First-principles data

HfSb2 [P4/nmm], +2.25% shear strain between [110] and [001]
functional: HISS+SOC
calculated band gap: 0.00 eV

HgTe (mercury telluride) [P4$_2$/mnm], under biaxial strain of +1% in the (001) plane
functional: r2SCAN
calculated band gap: 0.00 eV
experimental value: unstrained HgTe (F-43m): band gap = 0 eV (a semimetal, at an unstated temperature)

Cu1 Ti2 [P2$_1$/m]
functional: optB86b-vdW
calculated band gap: 0.00 eV

ordered Mg$_{0.8}$Zn$_{0.2}$S [I$\bar{4}$m2]
functional: HSE06
calculated band gap: 4.17 eV

BaRuNiO6 [P312]
functional: HSE06
calculated band gap: 1.45 eV

Pd1 Pt1 [P$\bar{6}$m2]
functional: r2SCAN
calculated band gap: 0.00 eV

Cu3 Ga2 [C2/m]
functional: HISS+SOC
calculated band gap: 0.00 eV

Gd3 K1 Na2 S6 [C2/m]
functional: B3PW91
calculated band gap: 3.30 eV

In1 Se2 V1 [P$\bar{6}$m2], sheared by +0.75% between the [0001] and [1$\bar{1}$00] axes
functional: WC
calculated band gap: 0.00 eV

Ca1 Se3 [Pc], in the unit cell of BaSe$_3$
functional: r²SCANh+SOC
remark: doubtful: it relaxed to a cell whose proportions differ from the given one's by over 8%
calculated band gap: 1.59 eV

BeO [P42/mnm], at 10 GPa
functional: HSEsol
calculated band gap: 9.36 eV
experimental value: BeO (P63mc) at ambient pressure: band gap = 10.6 eV

Cu1 O1 Pd1 Sb1 [P4/nmm]
functional: WC
calculated band gap: 0.00 eV

ordered PbHf$_{0.5}$Ti$_{0.5}$O$_3$ [R3]
functional: LAK
calculated band gap: 2.74 eV

ordered Na$_{0.25}$K$_{0.75}$Br [Cmmm]
functional: HSE06
calculated band gap: 5.46 eV

Cs2 H5 K1 O1 Zr1 [I4mm], uniaxial strain ∥ [100]: +1%
functional: GLLB-SC
calculated band gap: 4.66 eV

Al1 Ca1 Zn1 [P4/nmm]
functional: HSEsol
calculated band gap: 0.00 eV

wurtzite aluminum antimonide, under biaxial strain of +1.5% in the (0001) plane
functional: DD-r²SCANH
calculated band gap: 1.49 eV
experimental value: unstrained AlSb (F-43m): band gap = 1.6 eV

ordered Sn$_{0.5}$Ge$_{0.5}$S$_{0.5}$Se$_{0.5}$ [R3m], (0001) in-plane biaxial strain of +4.5%, no out-of-plane cell relaxation
functional: LDA+SOC
calculated band gap: 0.53 eV

La6MoO12 [R-3], -0.75% biaxial strain in the (10-10) plane
functional: r2SCAN
calculated band gap: 2.75 eV

Li$_2$O (lithium oxide) [P4$_2$/mnm], under biaxial strain of -2.4% in the (110) plane
functional: HSE06
calculated band gap: 5.10 eV
experimental value: unstrained Li2O (Fm-3m): band gap = 8.0 eV

In4GaP4Sb [Imm2], at 6 GPa
functional: GW (G₀W₀@r²SCAN)
calculated band gap: 1.24 eV

Mg2STe [P3m1], +1.5% biaxial strain in the (0001) plane
functional: CAM-B3LYP
calculated band gap: 5.12 eV

Hf2 Pt2 Sr1 [I4/mmm]
functional: HSE12s
calculated band gap: 0.00 eV

Co1 Ni1 Pt2 Si2 [R3m], under biaxial strain of +0.75% in the (0001) plane
functional: HSE06
calculated band gap: 0.00 eV